monoclinic MoWN (space group P2/m), under +4.5% shear between [010] and [100] by MACE-MPA-0 (machine-learned potential) → energy relative to the unstrained cell 6.562 meV/atom, shear stress 3.941 GPa
La-123 (Cu₃LaBa₂O₇), uniaxial strain ε = -1% along [001] by PBE → volume 14 Å³/atom
triclinic ordered GeS₀.₅Se₀.₅ (space group P1) by LDA → formation energy -0.3 eV/atom
hexagonal ordered Cd₀.₅Mg₀.₅ (space group P6̄m2), using the CdZn cell parameters by PBE → elastic constant C13 51.58 GPa, elastic constant C33 74.49 GPa, elastic constant C44 19.32 GPa, Poisson's ratio (Hill average) 0.336, longitudinal speed of sound in a polycrystal 4.383 km/s, transverse speed of sound in a polycrystal 2.179 km/s
tetragonal AgLaSb₂ (space group P4/nmm) by LDA (remark: doubtful: it includes the strain energy of another functional's geometry) → formation energy -0.8 eV/atom
tetragonal ordered AlAs₀.₅Sb₀.₅ (space group P4̄m2) by RPBE+D3 → bulk modulus 60 GPa
trigonal ordered Cd₀.₅Mg₀.₅Te (space group P3m1) by PBE → hole mass (harmonic mean over directions) 0.305 m_e
NbSe₂, sheet, uniaxial Δa/a0 = +2%, with a the shortest lattice vector by PBE → density of states within about 0.2 eV of the Fermi level 0.917 states/eV per atom, energy relative to the unstrained cell 2.888 meV/atom, uniaxial stress, positive in tension 1.414 N/m
rhombohedral Zn₃Mg₄O₇ (space group R3̄m), uniaxial [11̄00] strain of +3%, laterally clamped by PBEsol → electron effective mass 0.32 m_e
tetragonal ordered NiSi₀.₂₅Ge₀.₇₅ (space group I4mm) by PBE → calculated band gap 0.0 eV
tetragonal ordered Hf₀.₅Ti₀.₅O₂ (space group I4̄m2), -2.4% equibiaxial strain in (001) by revPBE → calculated smallest direct gap 2.621 eV
PbSb2O6-type CaSb2O6 (space group P-31m), +2.4% biaxial strain in the (10-10) plane by PBE → electron effective mass 0.40 m_e
monoclinic InScY₆N₈ (space group C2/m) by mBJ → hole mass (harmonic mean over directions) 0.712 m_e
triclinic Y₂LiNaS₄ (space group P1), atomic ordering with Cm symmetry by r2SCAN → density 3.256 g/cm³, mean distance to the nearest neighbour 2.680 Å
tetragonal Al₂CoIr (space group P4/mmm), uniaxial strain ε = +2% along [110] by rSCAN → density of states within about 0.2 eV of the Fermi level 0.193 states/eV per atom, mean Fermi velocity 6.902 10⁵ m/s, spin polarisation near the Fermi level 35.72 %, largest spin moment on one atom 0.584 μB
cubic ZrTiCaPbO₆ (space group F4̄3m) by r2SCAN → density 6.178 g/cm³, mean distance to the nearest neighbour 2.139 Å, lattice constant a 8.034 Å, mean distance from the Pb site to its 12 nearest neighbours 2.841 Å
monoclinic Ni₃IrSi₄ (space group Cc), uniaxial strain ε = +0.8% along [001] by r2SCAN → longest distance from Ir to its first shell of neighbours 2.459 Å, mean transverse strain -0.208 %
trigonal ordered Si₀.₅Ge₀.₅ (space group P3m1), +1.2% equibiaxial strain in (0001) by B3PW91 → calculated smallest direct gap 1.649 eV
tetragonal ordered CdS₀.₅Se₀.₅ (space group P4̄m2), +4.5% equibiaxial strain in (001) by PBE0@PBE → calculated smallest direct gap 2.133 eV
cubic TaBiBa₂O₆ (space group Fm3̄m) by PBE → calculated band gap 2.6 eV [experiment: TaBiBa2O6 (R-3): band gap = 3.2 eV (film, 40 nm, optical absorption)]
rhombohedral Ni₄P₃S₅ (space group R3) by SCAN (remark: doubtful: it includes the strain energy of another functional's geometry) → formation energy -0.4 eV/atom
orthorhombic ordered In₀.₅Ga₀.₅As (space group Aem2), uniaxial strain ε = -0.5% along [001] by PBEsol → energy relative to the unstrained cell 0.128 meV/atom, uniaxial stress, positive in tension -0.254 GPa
cubic ordered Sc₀.₇₅In₀.₂₅N (space group Pm3̄m), P = 10 GPa by r2SCAN → calculated smallest direct gap 1.075 eV
monoclinic TaTiHf₂O₈ (space group P2/m) by SevenNet-l3i5 (machine-learned potential) (remark: without LO-TO splitting) → highest zone-center phonon 724 cm-1